Simulation summary

| crystal | space group | theory | result | experimental value |
|---|---|---|---|---|
| h-holmium manganite | - | r²SCANh | cell length a 6.077 Å; c lattice constant 11.377 Å | a = 6.141, c = 11.412 Å (hexagonal) |
| K4Si23 | Pm-3n | SCAN | cell length a 10.252 Å | a = 10.3 Å (single crystal) |
| normal spinel magnesium aluminate | - | r2SCAN | cell length a 8.077 Å | a = 8.08 Å |
| hexagonal platinum boride (Pt2B) | P63/mmc | PBEsol | cell length a 2.900 Å; c lattice constant 10.336 Å | - |
| CsCl-type HoRh | - | HSE06+D3 | cell length a 3.324 Å | a = 3.377 Å (CsCl type, 298 K) |
| kesterite copper zinc germanium sulfide | I-4 | PBE | cell length a 5.363 Å; c lattice constant 10.652 Å | a = 5.342, c = 10.51 Å (X-ray diffraction) |
| KEuGeS4 | P21 | vdW-DF3-opt2 | cell length a 6.657 Å; unit-cell parameter b 6.438 Å; c lattice constant 8.609 Å; lattice angle β 107.89 deg | - |
| chalcopyrite lithium gallium telluride | I-42d | PBEsol | cell length a 6.314 Å; c lattice constant 11.786 Å | a = 6.338, c = 11.701 Å (chalcopyrite, 300 K, powder XRD) |
| C14 YOs2 | P63/mmc | r²SCAN+D3 | cell length a 5.254 Å; c lattice constant 8.878 Å | a = 5.303, c = 8.786 Å (MgZn2 type) |
| orthorhombic Ca-Bi compound CaBi2 | Cmcm | rev-vdW-DF2 | cell length a 4.743 Å; unit-cell parameter b 17.060 Å; c lattice constant 4.544 Å | a = 4.721, c = 4.619 Å (ZrSi2-type orthorhombic, 273 K, Cmcm setting, powder X-ray diffraction, on the paper's own axes) |
| GdMnO3 | Pnma | r²SCAN+D3 | cell length a 5.803 Å; unit-cell parameter b 7.441 Å; c lattice constant 5.313 Å | a = 5.866, b = 7.431, c = 5.318 Å (diffraction, on the paper's own axes) |
| orthorhombic antimony selenoiodide | Pnma | PBEsol | cell length a 8.619 Å; unit-cell parameter b 4.092 Å; c lattice constant 10.489 Å | a = 8.698, b = 4.127, c = 10.412 Å (structure determination, on the paper's own axes) |